Formula & Space group & Case & Method & Remark & Cell volume per atom [Å³ per atom] & expt. \\
\hline
CsKPdC2 & P3m1 & - & DFT (LDA) & - & 25 & - \\
Co2TiAl & P4/mmm & - & GAM & - & 12 & - \\
Mo8FeW & P-1 & - & BEEF-vdW & not the ground state & 16 & - \\
Cl$_6$KNaTe & P312, #149 & - & PET-OMAD-S (machine-learned potential) & - & 31 & - \\
anatase titanium dioxide & - & uniaxially strained by +0.5% along [110] & DFT (r2SCAN) & - & 11 & unstrained TiO2 (I41/amd): volume 11.36 Å³/atom (diffraction) \\
Al$_3$As$_2$In$_3$P$_4$ & P3m1, #156 & - & PET-OMAD-S (machine-learned potential) & - & 24 & - \\
Ti-Nb-Au compound TiNbAu & P4/nmm, #129 & uniaxially strained by +0.8% along [100] & DFT (r2SCAN) & - & 17 & - \\
Mg3TiRh4 & P4/mmm & - & hybrid DFT (HSE06) & - & 14 & - \\
AlO$_3$Si & P-31m, #162 & - & DFT (r2SCAN) & - & 11 & - \\
hexagonal Sb2Te & P-3m1 & -0.8% uniaxial strain along [1-100] & HSE06+D3(BJ) & - & 30 & - \\
Heusler AlHfPd$_2$ & Fm-3m, #225 & - & PET-OMAD-S (machine-learned potential) & - & 16 & - \\
HfCuGeSi & P4/nmm & - & DFT (LDA) & - & 15 & - \\
Sc-Rh-Cu-Al compound ScRhCuAl & F-43m, #216 & - & DFT (LDA) & - & 14 & - \\
InGa3P2As2 & P3m1 & at 1 GPa & r²SCAN+D4 & - & 22 & - \\
TaNbAl & I4mm & - & DFT-PBEsol & - & 17 & - \\
RhSSb & P2$_1$3, #198 & - & PET-MAD-S 1.6 (machine-learned potential) & - & 19 & - \\